We ran DFT (PBE) on Ba2 Nb1 O6 Ti1 in P4/mmm and found that its atomic volume is 14 Å^3/atom. In experiments on SiO2 (C2221), the volume is 15.08 Å³/atom (diffraction). When orthorhombic tridymite (silica) in C2221 is calculated with DFT (PBEsol), the atomic volume is 15 Å^3/atom. When As1 Ca1 Co2 P1 in I4mm is calculated with DFT (PBEsol), the atomic volume is 15 Å^3/atom. We ran PBE+D3(BJ) on HfSnSe3Te in P3m1 and found that its atomic volume is 26 Å^3/atom. Experimentally, ScN (Fm-3m) has a volume of 11.39 Å³/atom (diffraction). When rock-salt scandium nitride in Fm-3m is calculated with LAK, the atomic volume is 12 Å^3/atom. We ran DFT (PBE) on MnCu4Al5 in Imma and found that its atomic volume is 13 Å^3/atom. We ran DFT (PBE) on W3MoO12 in P4/mmm and found that its atomic volume is 14 Å^3/atom. We ran rigid-ion Morse (force field) on GeSi3O8 in C2/m and found that its atomic volume is 9 Å^3/atom. In experiments on unstrained Si3N4 (P31c), the volume is 10.49 Å³/atom (diffraction). When alpha-silicon nitride in P31c ((0001) biaxial strain, ε = -3%) is calculated with DFT (PBE), the atomic volume is 10 Å^3/atom. We ran r2SCAN meta-GGA on Ga1 Hg3 in P63/mmc and found that its atomic volume is 24 Å^3/atom. We ran PBE+D3(BJ) on Mg1 O7 Zn6 in Imm2 ((001) biaxial strain, ε = +2%) and found that its atomic volume is 12 Å^3/atom. When Na9Ga4 in Cmcm is calculated with r2SCAN meta-GGA, the atomic volume is 26 Å^3/atom. When Ba1 Ge2 Zr1 in Pmn21 ([010] axis strained uniaxially by -2%) is calculated with MACE-MPA-0 (machine-learned potential), the atomic volume is 25 Å^3/atom. We ran PET-OMAD-S (machine-learned potential) on Bi1 P3 Se2 Te4 in Imm2 and found that its atomic volume is 24 Å^3/atom. We ran PET-OMAD-S (machine-learned potential) on ordered Sn0.2Si0.8C in R3m and found that its atomic volume is 11 Å^3/atom. When Ga8Se5S3 in P3m1 is calculated with SevenNet-0+D3(BJ) (machine-learned potential), the atomic volume is 24 Å^3/atom. When N5 Sc3 Y2 in C2/m ([100] axis strained uniaxially by -1.6%) is calculated with MACE-MPA-0 (machine-learned potential), the atomic volume is 13 Å^3/atom. When SrSe (Fm-3m) is measured, the volume is 30.23 Å³/atom (diffraction). We ran DFT-LDA on rock-salt SrSe in Fm-3m and found that its atomic volume is 29 Å^3/atom. As measured, MoB2 (P6/mmm) has a volume of 8.36 Å³/atom (diffraction). We ran BLYP on alpha-MoB2 in P6/mmm and found that its atomic volume is 9 Å^3/atom. As measured, AgCl (Fm-3m) has a volume of 21.33 Å³/atom (diffraction). We ran DFT-LDA on rock-salt silver chloride and found that its atomic volume is 19 Å^3/atom. We ran PBE+D3(BJ) on NiAs-type barium oxide and found that its atomic volume is 21 Å^3/atom. When Bi1 Ge1 Sb1 Te4 in I-4m2 is calculated with DFT (PBEsol), the atomic volume is 31 Å^3/atom. When Ba3 Se1 Si1 in Pm-3m is calculated with DFT (PBE), the atomic volume is 46 Å^3/atom. When Fe2 Hf1 in Fd-3m is calculated with SevenNet-l3i5 (machine-learned potential), the atomic volume is 14 Å^3/atom.